ClGdO3Se in Pnma by MACE-MPA-0 (machine-learned potential) → formation energy from the elements -2.18 eV atom⁻¹
Te4Tl4Zr in C2/m, (110)-oriented surface, 12.1 Å thick layer by PBEsol → surface energy 0.33 J/m²
MgPbBr4 in P2/m, sheet, 2 layers by HSE06+D3 → cleavage energy E_cl 0.14 J/m²
hexagonal NiSe in P63/mmc by PBEsol → atomic volume 14.7 Å^3/atom; vs experimental value: volume = 15.55 Å³/atom (diffraction)